Computed values

Formula  Space group  Case  Method  Remark  Result  experiment
B1 lithium fluoride  -  at 3 GPa  HSE06@PBE  -  theoretical band gap 11.74 eV  LiF (NaCl structure, Fm-3m) at ambient pressure: band gap = 13.6 eV
rubidium azide  P4/mmm, #123  at 12 GPa  r2SCAN  -  V/N 14.6 A^3/atom  -
rock-salt zirconium monophosphide  -  -  PET-OMAD-S (machine-learned potential)  without LO-TO splitting  highest-frequency Γ mode without LO–TO splitting 329 cm^-1  -
sphalerite-type cadmium telluride  -  -  GW (G0W0 from PBEsol)  -  theoretical band gap 1.37 eV  band gap = 1.5 eV (zinc blende)
L10 NiCu  P4/mmm  -  MACE-MPA-0 (machine-learned potential)  -  V/N 11.5 A^3/atom  -
sulvanite-type copper niobium selenide  -  -  PBE  -  V/N 23.8 A^3/atom  -
rock-salt zinc oxide  Fm-3m, #225  -  PBEsol  -  Poisson's ratio (Hill) 0.335; polycrystalline longitudinal elastic wave velocity vl 6.354 km/s; transverse sound velocity vt of the polycrystalline aggregate 3.163 km/s; Debye temperature (elastic) 494.4 K  ZnO (P63mc): Poisson's ratio = 0.345 (isotropic average of measured elastic constants), longitudinal speed of sound = 6340 m/s, or 6.34 km/s, transverse speed of sound = 2835 m/s (ceramic, microwave sintered, extrapolated to zero porosity, ultrasonic velocity); ZnO (wurtzite, P63mc): Debye temperature = 416 K (calorimetric, low-temperature limit)
L10 titanium aluminide  -  -  MACE-MPA-0 (machine-learned potential)  -  K0 125 GPa  TiAl (γ, P4/mmm): bulk modulus = 111 GPa
thallium bismuth sulfide  R-3m, #166  -  PBEsol  without LO-TO splitting  highest-frequency Γ mode without LO–TO splitting 237 cm^-1  -
orthorhombic silicon disulfide  -  (100) biaxial strain, ε = -1.2%  HSE06@PBE  -  theoretical band gap 3.67 eV  -
Ru2CuAl  Pmm2, #25  -  PBE  -  N(E) within ~0.2 eV of EF 0.979 states/eV per atom; average Fermi velocity 2.760 10⁵ m/s  -
AlB2-type yttrium diboride  P6/mmm, #191  at 12 GPa  PBEsol  -  ΔV/V -5.990 %  -
VMoC  P3m1, #156  -  PBEsol  -  ΔHf -0.38 eV atom⁻¹  -
Mg2SiO4  Fd-3m  -  PBEsol  -  lowest zone-centre optic mode frequency (negative when imaginary) 201.9 cm^-1; mean κ_lat (T = 300 K) 31.30 W m⁻¹ K⁻¹; directionally averaged lattice thermal conductivity at 300 K without isotope scattering 32.22 W m⁻¹ K⁻¹  Mg2SiO4 (forsterite, Pnma): thermal conductivity = 5.12 W/(m K) (average over directions)
CsCl-type HfRu  -  -  PBEsol  -  elastic constant C44 85.52 GPa; Poisson's ratio (Hill) 0.290; polycrystalline longitudinal elastic wave velocity vl 5.027 km/s; transverse sound velocity vt of the polycrystalline aggregate 2.733 km/s; Debye temperature (elastic) 357.0 K  -
YScIn2N4  I-4m2, #119  -  TPSS  doubtful  harmonic average of the effective mass of holes over crystal directions 0.829 m0  -
hexagonal gallium nitride  -  uniaxially strained by -3% along [0001]  GFN1-xTB (tight binding)  -  V/N 12.7 A^3/atom  unstrained GaN (P63mc): volume = 11.52 Å³/atom (diffraction)
Pt2Ga3  P-3m1  on the lattice of Pt2Cu3  PBEsol  -  ⟨dNN⟩ 2.434 Å; average distance from the Ga site to its first coordination shell 2.683 Å  -
rutile SnO2  P42/mnm  at 3 GPa  vdW-DF-cx  -  V/N 12.5 A^3/atom  SnO2 (P42/mnm) at ambient pressure: volume = 11.92 Å³/atom (diffraction)
ordered CdS0.5Se0.5  P-4m2, #115  uniaxially strained by +2% along [001]  WC  -  effective mass of electrons 0.07 m0  -
BGaP2  R3m  -  PBEsol on HSE06 bands+SOC  -  mean mobility of electrons over crystal directions at 300 K 487.4 cm² V⁻¹ s⁻¹; electron mobility in the ab plane at 300 K 452.7 cm² V⁻¹ s⁻¹; 300 K electron mobility along the crystallographic c-axis 556.6 cm² V⁻¹ s⁻¹; directionally averaged hole mobility at 300 K 565.7 cm² V⁻¹ s⁻¹; basal-plane hole mobility at 300 K 721.9 cm² V⁻¹ s⁻¹; μh along c at 300 K 253.3 cm² V⁻¹ s⁻¹  -
half-Heusler titanium cobalt antimonide  F-43m, #216  (001) biaxial strain, ε = +1.2%  PET-OMAD-S (machine-learned potential)  -  mean κ_lat (T = 300 K) 17.04 W m⁻¹ K⁻¹; in-plane (⊥ c) lattice thermal conductivity at 300 K 16.79 W m⁻¹ K⁻¹; lattice thermal conductivity κL along c at 300 K 17.55 W m⁻¹ K⁻¹; directionally averaged lattice thermal conductivity at 300 K without isotope scattering 17.37 W m⁻¹ K⁻¹  TiCoSb (half-Heusler, F-43m): thermal conductivity = 25 W/(m K) (323 K, undoped); unstrained TiCoSb (F-43m): thermal conductivity = 25 W/(m K) (300 K), thermal conductivity = 19 W/(m K) (polycrystal, 295 K)
NaCl-type potassium iodide  -  -  PBEsol  -  K0 12 GPa  bulk modulus = 12.2 GPa
Si5Sn  R32  -  PET-MAD-S 1.6 (machine-learned potential)  -  lowest zone-centre optic mode frequency (negative when imaginary) 76.94 cm^-1  -